First-principles data

LaCo2 (P6/mmm), (11-20) facet, film thickness 7.8 Å
functional: r2SCAN
magnetic moment per atom: 0.8 Bohr magnetons per atom

Ti4Ir2Co (R-3m), (10-11) facet, film thickness 10.9 Å
functional: LDA
magnetic moment per atom: 0.0 Bohr magnetons per atom

Sc6RuCo (I4/mmm)
functional: HSE06
magnetic moment per atom: 0.4 Bohr magnetons per atom

PbFCl-type NdSF, (001) facet, film thickness 13.6 Å
functional: PBEsol
magnetic moment per atom: 1.0 Bohr magnetons per atom

CrFe3Sb4 (P-3m1), (10-10) surface, 3.4 Å film
functional: r2SCAN
magnetic moment per atom: 1.5 Bohr magnetons per atom

HoH2O2Cl (P2_1/m)
functional: HSE06
magnetic moment per atom: 0.7 Bohr magnetons per atom

YTiO3 (R3c)
functional: LDA
magnetic moment per atom: 0.2 Bohr magnetons per atom
experimental value: YTiO3 (orthorhombic GdFeO3-type perovskite, Pnma): saturation moment per atom 0.16 μB (single crystal, magnetometry)

Cs2MoOCl5 (I4mm)
functional: HSE12s
magnetic moment per atom: 0.1 Bohr magnetons per atom

NpPd3 (P6_3/mmc), (0001) facet, film thickness 7.1 Å
functional: LDA
magnetic moment per atom: 0.8 Bohr magnetons per atom

TaVRuAl (F-43m), (110) facet, film thickness 8.7 Å
functional: LDA
magnetic moment per atom: 0.4 Bohr magnetons per atom

RuPd2NiGe2 (P4_2/nmc), (100) facet, film thickness 3.7 Å
functional: r2SCAN
magnetic moment per atom: 0.2 Bohr magnetons per atom

Mn2Fe3Co2 (C2/m), (110) facet, film thickness 11.4 Å
functional: PBEsol
magnetic moment per atom: 1.8 Bohr magnetons per atom

Ir4Co5, (110) film, about 11 Å thick ({100} on the underlying cubic axes)
functional: r2SCAN
magnetic moment per atom: 1.3 Bohr magnetons per atom

YFeB (P4/nmm), (100) facet, film thickness 8.8 Å
functional: PBEsol
magnetic moment per atom: 0.0 Bohr magnetons per atom

CrAl4 (I4/m), (110) facet, film thickness 9.1 Å
functional: LDA
magnetic moment per atom: 0.1 Bohr magnetons per atom

La2Fe2O3S2 (I4/mmm), (100) facet, film thickness 7.9 Å
functional: HSE06
remark: doubtful: the run may have ended in a false, metastable or unconverged electronic or spin state
magnetic moment per atom: 0.6 Bohr magnetons per atom